DFT results

Sc3N [R-3c], -1.5% biaxial strain in the (10-10) plane; r2SCAN; volume per atom: 17.9 Å^3/atom
RuSrO3 [P6_3/mmc]; r2SCAN; volume per atom: 12.4 Å^3/atom; vs experimental value: RuSrO3 (Pnma): volume 12.08 Å³/atom (diffraction)
Co5PtPd2 [Cmmm]; PBEsol; volume per atom: 12.3 Å^3/atom
Tl2ScYSe4 [P-1], P-1 order; PBEsol; volume per atom: 26.3 Å^3/atom
Ir7CoRu4 [C2], -1.2% uniaxial strain along [010]; HSE06; volume per atom: 13.3 Å^3/atom
Ag2SiTe3 [Imm2], +0.75% uniaxial strain along [100]; PET-MAD-S 1.6 (machine-learned potential); volume per atom: 30.6 Å^3/atom
SnCdCl6 [R-3]; PBEsol; volume per atom: 24.3 Å^3/atom
InHgCuTe3 [Cm]; LDA; volume per atom: 30.7 Å^3/atom
Pd2CoMo [P4/mmm]; PBEsol; volume per atom: 13.6 Å^3/atom
CoGaF6 [R-3], -0.75% uniaxial strain along [0001]; r2SCAN; volume per atom: 11.6 Å^3/atom
YO3 [Cmcm]; PBEsol; volume per atom: 11.2 Å^3/atom
C3H5NTe2 [P-1], at 4 GPa; HSE06+D3; volume per atom: 11.9 Å^3/atom